- TlAgSe (P63/mmc): r²SCAN+rVV10 volume 25.6 Å³/atom; vs expt.: TlAgSe (Pnma): volume 25.11 Å³/atom (diffraction)
- NiVB3 (Cmcm, #63): r2SCAN meta-GGA volume 7.8 Å³/atom
- MnCa2I6 (R-3, #148): r²SCAN+rVV10 volume 37.9 Å³/atom
- MnLaSb2 (P4/nmm, #129): r2SCAN meta-GGA volume 26.8 Å³/atom
- CrFeCaO4 (Imma, #74): DFT (PBE) volume 11.8 Å³/atom
- Fe(CN)2 (P-31m): r2SCAN meta-GGA volume 12.8 Å³/atom
- β-cobalt pyroarsenate (C2/m, #12): r2SCAN meta-GGA volume 11.8 Å³/atom; vs expt.: Co2As2O7 (P-1): volume 11.81 Å³/atom (295 K, diffraction)
- Hg3Te2I2 (I2_13, #199): r²SCAN+rVV10 volume 35.6 Å³/atom; vs expt.: Hg3Te2I2 (C2/c): volume 34.77 Å³/atom (diffraction)
- Zn(OH)F (P63mc): r²SCAN+rVV10 volume 9.4 Å³/atom; vs expt.: Zn(OH)F (Pnma): volume 9.38 Å³/atom (diffraction)
- RhCu2O3 (C2/m, #12): r2SCAN meta-GGA volume 11.4 Å³/atom
- FeMnY2O6 (P2_1/c, #14): r2SCAN meta-GGA volume 11.2 Å³/atom
- K2NaScBr6 (Fm-3m): r²SCAN+rVV10 volume 31.8 Å³/atom
- Li2PbO3 (lithium metaplumbate) (C2/c, #15): r2SCAN meta-GGA volume 10.9 Å³/atom
- V3Fe2Li3O8 (C2/m, #12): r²SCAN+U volume 9.2 Å³/atom
- LiMnCl3 (P6322): r²SCAN+U volume 19.8 Å³/atom
- Zr3Sc (P6_3/mmc, #194): r2SCAN meta-GGA volume 23.6 Å³/atom
- Fr2RbMnO4 (P21/m): r²SCAN+U volume 23.3 Å³/atom
- AgBiS2 (silver bismuth sulfide) (Pnnm, #58): r²SCAN+D4 volume 23.4 Å³/atom; vs expt.: AgBiS2 (P-3m1): volume 22.79 Å³/atom (diffraction)
- WLuN3 (P2_12_12_1, #19): r²SCAN+rVV10 volume 11.6 Å³/atom
- Cs2I (Pnma, #62): DFT (PBE) volume 81.8 Å³/atom
- Li3AlF6 (R-3): r2SCAN meta-GGA volume 9.4 Å³/atom
- YLuCl6 (C2, #5): r²SCAN+rVV10 volume 29.1 Å³/atom
- TiVO3 (Pnma): DFT (PBE) volume 8.9 Å³/atom
- MnTe2 (P-3m1): r2SCAN meta-GGA volume 27.3 Å³/atom; vs expt.: MnTe2 (Pa-3): volume 27.89 Å³/atom (diffraction)